Simulation summary

Crystal; Space group; Case; measured; Theory; Mean atomic volume [Å3/atom]
beta-Y₂Si₂O₇; C2/m; -; volume = 12.91 Å³/atom (100 K, diffraction); PBE; 13.3
LaPd₂Ge₂; I4/mmm; -; -; SevenNet-l3i5 (machine-learned potential); 19.9
baddeleyite-type HfO₂; -; -; volume = 11.53 Å³/atom (diffraction); r2SCAN; 11.5
Sc2InAl2N5; R-3m; -; -; PET-OMat-S+D3(BJ) (machine-learned potential); 10.3
LaBiAl2O6; I-42m; +1.5% biaxial strain in the (001) plane; -; PBE+D3; 11.1
Fe3GaO6; R3; -1% biaxial strain in the (0001) plane; -; PBE; 10.0
2H-NbS2; P63/mmc; at 4 GPa; -; PBE+D3(BJ); 17.6
PtAgCuTa; Pmmm; -; -; EAM (force field); 15.7
HfTaN₂; Amm2; +1% uniaxial strain parallel to [001]; -; r2SCAN; 11.1
Na2IrO3; C2/m; -; -; PET-OMat-S (machine-learned potential); 11.7
ZrVN₂; P6̄m2; 7.5 GPa; -; r2SCAN; 10.0
ZrHfO4; P21; -; -; MACE-MPA-0 (machine-learned potential); 12.0